DFT results

| Compound | Symmetry | System | Theory | Remark | Result | experiment |
|---|---|---|---|---|---|---|
| Ba<sub>8</sub>Mo<sub>8</sub>O<sub>23</sub> | I4/mmm, tetragonal | - | DFT (r2SCAN) | - | energy of formation -2.56 eV per atom | - |
| MnZrO<sub>3</sub> | R3c, rhombohedral | - | r2SCAN+U | - | volume 12.2 Å³ per atom | - |
| Y<sub>3</sub>GeTaCl<sub>5</sub> | P2<sub>1</sub>/m, monoclinic | - | r2SCAN+rVV10 | - | volume 25.1 Å³ per atom | - |
| SrMnSi<sub>2</sub>O<sub>6</sub> | I4/m, tetragonal | - | r2SCAN+U | - | energy of formation -2.95 eV per atom | - |
| CuW<sub>2</sub>O<sub>6</sub> | P-1, triclinic | - | DFT (r2SCAN) | - | energy of formation -2.01 eV per atom | - |
| CaCuO<sub>2</sub> | Cmmm, orthorhombic | - | r2SCAN+U | - | energy of formation -2.01 eV per atom | - |
| Hg4Po3Te | P-43m | start: HSE06 | G0W0 from HSE06 with spin-orbit coupling | - | margin of the class by G0W0 1.98 eV; inversion energy by G0W0 (negative if inverted) -1.98 eV; lasting inversion energy by G0W0 -1.98 eV | - |
| TiWC2 | P4/mmm | - | DFT (r2SCAN) | - | net moment 0.00 μB per atom | - |
| LiMgZnAlTe4 | I-4 | - | r2SCAN+rVV10 | - | energy of formation -0.78 eV per atom | - |
| MoAl<sub>5</sub> | P6<sub>3</sub>22, hexagonal | (30-34) facet | DFT (r2SCAN) | - | surface energy 1.72 J/m² | - |
| ScZrVFe<sub>3</sub> | P6<sub>3</sub>mc, hexagonal | - | DFT (r2SCAN) | - | calculated band gap 0.00 eV | - |
| Co<sub>2</sub>HfSnO<sub>6</sub> | Ibca, orthorhombic | - | r2SCAN+U+rVV10 | - | largest atomic moment 2.59 μB; magnetisation 0.00 T; lead of parallel spins over the best other order -12 meV per magnetic atom | - |
| CrB-type NiB | - | (010) facet, no spin | DFT (r2SCAN) | - | work function 5.07 eV | - |
| Cu4ZnO3 | P21/c | - | DFT (r2SCAN) | - | volume 12.4 Å³ per atom | - |
| ZrO<sub>2</sub> | P2<sub>1</sub>/m, monoclinic | - | r2SCAN+rVV10 | - | density 5.83 g/cm³; cohesive energy 7.67 eV/atom | ZrO2 (monoclinic, P21/c): cohesive energy 7.63 eV per atom (atomization enthalpy at 298 K, thermochemical cycle); ZrO2 (phase not stated): density 5.7 g/cm³ (298 K) |
| Ca<sub>2</sub>Mg<sub>4</sub>NiSe<sub>7</sub> | R-3m, rhombohedral | - | DFT (r2SCAN) | - | net moment 0.00 μB per atom | - |
| NiAl<sub>2</sub>O<sub>4</sub> | R-3m, rhombohedral | - | r2SCAN+U+rVV10 | - | bulk modulus 82 GPa | - |
| In<sub>5</sub>BiSe | C2/m, monoclinic | - | r2SCAN+rVV10 | - | energy of formation -0.15 eV per atom | - |
| CrNbSe<sub>4</sub> | P3m1, trigonal | - | r2SCAN+rVV10 | the magnetic order is undecided | net moment 0.00 μB per atom | - |
| orthorhombic MgSiN<sub>2</sub> | - | - | hybrid DFT (HSE06) | - | calculated band gap 5.53 eV | band gap 5.6 eV (wurtzite-type superstructure, orthorhombic, powder, X-ray absorption and emission spectroscopy) |
| ZrAs<sub>2</sub>Se<sub>5</sub> | C2/m, monoclinic | - | r2SCAN+rVV10 | - | calculated least direct gap 0.35 eV | - |
| Cs<sub>2</sub>NaMo<sub>3</sub>O<sub>9</sub>F<sub>3</sub> | R3, rhombohedral | - | r2SCAN+rVV10 | - | density 4.46 g/cm³; energy above competing phases -11 meV/atom; cohesive energy 5.18 eV/atom | - |
| KBaBi2CrTc3O12 | R3 | - | DFT (r2SCAN) | - | bulk modulus 136 GPa | - |
| Cs<sub>2</sub>SrCdI<sub>6</sub> | P2<sub>1</sub>/c, monoclinic | (111) facet | r2SCAN+rVV10 | - | surface energy 0.28 J/m² | - |